{"formula": "KP", "sg": "P212121", "xc": "DFT (r2SCAN)", "lattice constant a [Å]": 6.032, "lattice constant b [Å]": 6.533, "lattice constant c [Å]": 11.33, "density [g/cm³]": 2.085, "mean distance to the nearest neighbour [Å]": 2.725, "shortest distance between two atoms [Å]": 2.246, "experimental value": "a = 6.016, b = 6.5, c = 11.288 Å (diffraction, on the paper's own axes)"}
{"formula": "CsMnBiCl6", "sg": "P312", "case": "(11-20)-oriented surface, t_film = 3.4 Å", "xc": "r2SCAN+rVV10", "remark": "doubtful: it includes the strain energy of another functional's geometry", "surface energy [J/m2]": 0.23}